Calculated properties

With EAM (force field), we obtain for Pt in Fm-3m a shear modulus (VRH average) of 62.15 GPa, an aggregate Young's modulus Y (VRH) of 173.6 GPa, a C11 of 341.9 GPa, a C12 of 250.1 GPa, a C44 of 76.12 GPa and a Poisson's ratio (Voigt–Reuss–Hill average) of 0.397. Experiment gives it a shear modulus of 60.8 GPa (293 K), a Young's modulus of 173 GPa (fcc, 293 K), a C11 of 347 GPa (cubic, single crystal, 298 K), a C12 of 251 GPa (cubic, single crystal, 298 K), a C44 of 76.5 GPa (single crystal, 300 K) and a Poisson's ratio of 0.38 (fcc).

With Stillinger-Weber (force field), we obtain for Hg2Zn2SeTe3 in Pm a shear modulus (VRH average) of 18.34 GPa and an aggregate Young's modulus Y (VRH) of 49.10 GPa.

Calculations on ordered Sc0.75Ga0.25N in Pmmm (in the Sc3InN4 lattice) with r2SCAN+rVV10 yield a shear modulus (VRH average) of 115.0 GPa, an aggregate Young's modulus Y (VRH) of 279.1 GPa, a Poisson's ratio (Voigt–Reuss–Hill average) of 0.214, a longitudinal sound velocity vl (polycrystalline) of 8.241 km/s and a shear sound speed (polycrystalline) of 4.971 km/s.

With MACE-MPA-0 (machine-learned potential), we obtain for ordered W0.5Mo0.5Al5 in P312 a shear modulus (VRH average) of 79.32 GPa, an aggregate Young's modulus Y (VRH) of 201.6 GPa, a C11 of 243.1 GPa, a C12 of 90.67 GPa, a C13 of 90.87 GPa and a C33 of 290.7 GPa.

Calculations on KAlTi2O6 in Amm2 with MACE-MPA-0 (machine-learned potential) yield a shear modulus (VRH average) of 34.43 GPa, an aggregate Young's modulus Y (VRH) of 89.77 GPa, a Poisson's ratio (Voigt–Reuss–Hill average) of 0.304, a longitudinal sound velocity vl (polycrystalline) of 6.917 km/s, a shear sound speed (polycrystalline) of 3.673 km/s and a Debye temperature from elastic constants of 477.4 K.

Calculations on Al in Fm-3m with SevenNet-l3i5 (machine-learned potential) yield a shear modulus (VRH average) of 17.54 GPa, an aggregate Young's modulus Y (VRH) of 48.85 GPa, a C11 of 103.6 GPa, a C12 of 62.05 GPa and a C44 of 15.65 GPa. As measured, Al (Fm-3m) has a shear modulus of 26.2 GPa (high purity, annealed), a Young's modulus of 70 GPa (thin rod), a C11 of 108 GPa (fcc, single crystal, 298 K), a C12 of 61 GPa (single crystal, 300 K) and a C44 of 28.5 GPa (cubic, single crystal, 298 K).

With SevenNet-l3i5 (machine-learned potential), we obtain for B2AlAs3 in Imm2 a shear modulus (VRH average) of 43.69 GPa, an aggregate Young's modulus Y (VRH) of 109.9 GPa, a Poisson's ratio (Voigt–Reuss–Hill average) of 0.258, an empirical Vickers hardness estimate of 6.597 GPa, a longitudinal sound velocity vl (polycrystalline) of 5.347 km/s and a shear sound speed (polycrystalline) of 3.054 km/s.

With MACE-MPA-0 (machine-learned potential), we obtain for Ta4C in Pm-3m a shear modulus (VRH average) of 50.74 GPa, an aggregate Young's modulus Y (VRH) of 142.9 GPa, a C11 of 324.9 GPa, a C12 of 224.5 GPa and a C44 of 51.11 GPa.

With PET-OMat-S (machine-learned potential), we obtain for MgCoF4 in Cmmm a shear modulus (VRH average) of 36.57 GPa, an aggregate Young's modulus Y (VRH) of 97.34 GPa, a Poisson's ratio (Voigt–Reuss–Hill average) of 0.331, a longitudinal sound velocity vl (polycrystalline) of 6.208 km/s, a shear sound speed (polycrystalline) of 3.121 km/s and a Debye temperature from elastic constants of 458.5 K.

Calculations on CdI2-type HfSe2 with rVV10 yield a shear modulus (VRH average) of 23.29 GPa, an aggregate Young's modulus Y (VRH) of 57.44 GPa, a C11 of 112.2 GPa, a C12 of 23.68 GPa and a C13 of 11.25 GPa.

With DFT (LDA), we obtain for BP in P63/mmc (remark: doubtful) a shear modulus (VRH average) of 47.78 GPa, an aggregate Young's modulus Y (VRH) of 117.9 GPa, a C11 of 410.4 GPa, a C12 of 130.8 GPa, a C13 of -3.64 GPa and a C33 of 29.26 GPa. Measurements on BP (F-43m) find a shear modulus of 136 GPa and a Young's modulus of 324 GPa.

Calculations on In5GaNAs5 in Cm with MACE-MPA-0 (machine-learned potential) yield a shear modulus (VRH average) of 22.78 GPa, an aggregate Young's modulus Y (VRH) of 60.25 GPa, a Poisson's ratio (Voigt–Reuss–Hill average) of 0.322, an empirical Vickers hardness estimate of 3.440 GPa, a longitudinal sound velocity vl (polycrystalline) of 3.975 km/s and a shear sound speed (polycrystalline) of 2.036 km/s.

With SevenNet-0 (machine-learned potential), we obtain for YCdInO4 in R3m a shear modulus (VRH average) of 28.62 GPa, an aggregate Young's modulus Y (VRH) of 79.11 GPa, a C11 of 173.1 GPa, a C12 of 128.1 GPa, a C13 of 64.48 GPa and a C33 of 161.3 GPa.

With PET-OMat-S (machine-learned potential), we obtain for rocksalt KCl in Fm-3m a shear modulus (VRH average) of 9.40 GPa, an aggregate Young's modulus Y (VRH) of 23.96 GPa, a C11 of 37.38 GPa, a C12 of 7.91 GPa, a C44 of 6.90 GPa and a Poisson's ratio (Voigt–Reuss–Hill average) of 0.275. Experimentally, KCl (Fm-3m) has a shear modulus of 10.5 GPa (isotropic-solid value), a Young's modulus of 24.25 GPa (NaCl structure, polycrystal, 298 K, Voigt-Reuss-Hill average of single-crystal constants, from single-crystal elastic constants), a C11 of 40.5 GPa (298 K, isothermal), a C12 of 7.1 GPa (NaCl type, single crystal, 298 K), a C44 of 6.2 GPa (rock-salt, single crystal, 293 K) and a Poisson's ratio of 0.27 (sylvite).

Calculations on ordered In0.5Ga0.5Sb in P3m1 with PET-OMat-S (machine-learned potential) yield a shear modulus (VRH average) of 20.95 GPa, an aggregate Young's modulus Y (VRH) of 53.35 GPa, a C11 of 68.37 GPa, a C12 of 27.77 GPa, a C13 of 19.34 GPa and a C33 of 83.22 GPa.

Calculations on bcc Ta with SevenNet-0 (machine-learned potential) yield a shear modulus (VRH average) of 10.81 GPa, an aggregate Young's modulus Y (VRH) of 31.85 GPa, a C11 of 227.3 GPa, a C12 of 183.4 GPa, a C44 of 6.44 GPa and a Poisson's ratio (Voigt–Reuss–Hill average) of 0.473. When it is measured, the shear modulus is 68.6 GPa (bcc), the Young's modulus is 186 GPa (bulk), the C11 is 267 GPa (bcc), the C12 is 161 GPa (single crystal, 300 K), the C44 is 82 GPa (single crystal, 300 K) and the Poisson's ratio is 0.35 (bcc, soft annealed).

With PET-OMAD-S (machine-learned potential), we obtain for Ga4InP3As2 in Cm a shear modulus (VRH average) of 37.10 GPa, an aggregate Young's modulus Y (VRH) of 94.37 GPa, a Poisson's ratio (Voigt–Reuss–Hill average) of 0.272, an empirical Vickers hardness estimate of 5.601 GPa, a longitudinal sound velocity vl (polycrystalline) of 4.976 km/s and a shear sound speed (polycrystalline) of 2.785 km/s.

Calculations on Fe2Pd3Ag3 in P4mm with SevenNet-l3i5 (machine-learned potential) yield a shear modulus (VRH average) of 33.49 GPa, an aggregate Young's modulus Y (VRH) of 91.79 GPa, a C11 of 150.2 GPa, a C12 of 101.1 GPa, a C13 of 107.2 GPa and a C33 of 131.9 GPa.

With MACE-MPA-0+D3(BJ) (machine-learned potential), we obtain for GaTe in P63mc a shear modulus (VRH average) of 19.63 GPa, an aggregate Young's modulus Y (VRH) of 48.62 GPa, a C11 of 74.97 GPa, a C12 of 26.93 GPa, a C13 of 13.81 GPa and a C33 of 39.12 GPa.

With PET-OMat-S (machine-learned potential), we obtain for La2PN in P4/mmm a shear modulus (VRH average) of 50.71 GPa, an aggregate Young's modulus Y (VRH) of 128.9 GPa, a C11 of 157.0 GPa, a C12 of 72.72 GPa, a C13 of 48.49 GPa and a C33 of 190.1 GPa.

With DFT (LDA), we obtain for MgZnO2 in R-3m a shear modulus (VRH average) of 89.68 GPa, an aggregate Young's modulus Y (VRH) of 231.1 GPa and a relative energy vs. the Pmn21 polymorph of -21.44 meV/atom.

Calculations on MoHfCN in R3m with SevenNet-l3i5 (machine-learned potential) yield a shear modulus (VRH average) of 87.24 GPa, an aggregate Young's modulus Y (VRH) of 240.6 GPa, a C11 of 444.7 GPa, a C12 of 290.6 GPa, a C13 of 264.4 GPa and a C33 of 453.3 GPa.

With SevenNet-l3i5 (machine-learned potential), we obtain for Ru in Fm-3m a shear modulus (VRH average) of 91.81 GPa, an aggregate Young's modulus Y (VRH) of 251.3 GPa, a C11 of 393.6 GPa, a C12 of 280.9 GPa, a C44 of 127.4 GPa and a Poisson's ratio (Voigt–Reuss–Hill average) of 0.368. Measurements on Ru (P63/mmc) find a Poisson's ratio of 0.245 (single crystal, Hill average of measured single-crystal constants). Measurements on Ru (hcp, P63/mmc) find a shear modulus of 173 GPa and a Young's modulus of 414 GPa (293 K, static).

With SevenNet-l3i5 (machine-learned potential), we obtain for NaH2Sb3O9 in P-1 a shear modulus (VRH average) of 16.54 GPa, an aggregate Young's modulus Y (VRH) of 42.09 GPa, a Poisson's ratio (Voigt–Reuss–Hill average) of 0.273, a longitudinal sound velocity vl (polycrystalline) of 3.513 km/s, a shear sound speed (polycrystalline) of 1.964 km/s and a Debye temperature from elastic constants of 271.4 K.

Calculations on Li2Fe2PAs in P4mm with MACE-MPA-0 (machine-learned potential) yield a shear modulus (VRH average) of 39.71 GPa, an aggregate Young's modulus Y (VRH) of 100.2 GPa, a C11 of 124.1 GPa, a C12 of 56.16 GPa, a C13 of 40.80 GPa and a C33 of 108.6 GPa.

With SevenNet-l3i5 (machine-learned potential), we obtain for In3PAs2 in I-4m2 a shear modulus (VRH average) of 24.89 GPa, an aggregate Young's modulus Y (VRH) of 64.07 GPa, a C11 of 85.16 GPa, a C12 of 25.90 GPa, a C13 of 37.70 GPa and a C33 of 78.52 GPa.

With SevenNet-l3i5 (machine-learned potential), we obtain for ScAlN2O8 in C2 a shear modulus (VRH average) of 19.61 GPa and an aggregate Young's modulus Y (VRH) of 47.27 GPa.

With PET-OMAD-S (machine-learned potential), we obtain for Sc5Al2N7 in C2/m a shear modulus (VRH average) of 155.9 GPa and an aggregate Young's modulus Y (VRH) of 375.3 GPa.

With PET-OMat-S (machine-learned potential), we obtain for SnGe3Si2N8 in Pm a shear modulus (VRH average) of 72.89 GPa and an aggregate Young's modulus Y (VRH) of 186.3 GPa.

With MACE-MPA-0 (machine-learned potential), we obtain for cubic Laves phase ThIr2 a shear modulus (VRH average) of 46.18 GPa, an aggregate Young's modulus Y (VRH) of 129.1 GPa, a C11 of 250.2 GPa, a C12 of 191.4 GPa, a C44 of 62.51 GPa and a Poisson's ratio (Voigt–Reuss–Hill average) of 0.398.

With PET-OMat-S (machine-learned potential), we obtain for BiTi2SbO6 in Cm a shear modulus (VRH average) of 28.94 GPa and an aggregate Young's modulus Y (VRH) of 74.25 GPa.

With SevenNet-l3i5+D3(BJ) (machine-learned potential), we obtain for RbH8GaN4 in P4/n a shear modulus (VRH average) of 9.25 GPa, an aggregate Young's modulus Y (VRH) of 22.85 GPa, a C11 of 26.54 GPa, a C12 of 4.86 GPa, a C13 of 10.36 GPa and a C33 of 25.79 GPa.